DFT results

Compound & Space group & Case & Functional & Remark & Result & experiment \\
\hline
Na3As-type Na3Sb(0001) surface & - & d_slab = 9.5 Å & GGA-PBE & doubtful: it includes the strain energy of another functional's geometry & E_surf 0.3 J m⁻² & - \\
GeTe & - & (11-20) film, about 13 Å thick, with Sn for the outermost Ge & GGA-PBE & - & average distance from each atom to its closest neighbor 2.876 angstrom; out-of-plane distance between the outermost atoms 10.93 angstrom; nearest-neighbour separation between a substitutional atom and the host film 2.953 angstrom & - \\
vacancy-ordered double perovskite Cs2SnCl6 & Fm-3m & Cr substituting for Sn, 1 in 4 & r²SCAN & - & computed widest DOS gap near the Fermi level EF 2.799 eV; computed ε(lowest unoccupied) − ε(highest occupied) 0.000 eV & undoped Cs2SnCl6 (Fm-3m): optical gap 4.53 eV (powder, diffuse reflectance) \\
MnZn(110) surface & Pm-3m & d_slab = 8.3 Å & GGA-PBEsol & doubtful & degree of spin polarisation around EF -59.73 % & - \\
TiVSi4(010) surface & Amm2 & d_slab = 3.5 Å & GGA-PBEsol & - & mean density of states in a window of roughly ±0.2 eV centred on EF 1.222 states/eV per atom & - \\
W2S3Se & P-6m2 & - & PBE+D3(BJ) & - & a-axis length 3.183 angstrom; c-axis length 24.58 angstrom & - \\
Na2Mg2SbAs & Pmma & - & GGA-PBE & doubtful: it includes the strain energy of another functional's geometry & ΔEf -0.6 eV per atom & - \\
Ga2NP(100) surface & Pmn2_1 & d_slab = 5.2 Å & PW91 & - & computed band-gap energy 1.6 eV & - \\
Ge3Si & R3m & As-on-Ge substitution (next to 4 Ge), 1/21 substitution & GGA-PBEsol & - & a-axis length 3.973 angstrom; c-axis length 19.60 angstrom; average of the 4 shortest interatomic distances from the doping site 2.499 angstrom; relative change in volume per atom 0.675 % & - \\
HfZrTi6N8 & Amm2 & - & r²SCAN & - & average volume per atom 10 Å^3/atom & - \\
MnP-type PtSi(010) surface & - & d_slab = 7.2 Å & GGA-PBE & - & mean density of states in a window of roughly ±0.2 eV centred on EF 0.398 states/eV per atom & - \\
CeCu2Ge2 & I4/mmm & Si-on-Ge substitution, 1/10 substitution & GGA-PBE & doubtful & mean density of states in a window of roughly ±0.4 eV centred on EF 1.165 states/eV per atom; degree of spin polarisation around EF 56.32 % & - \\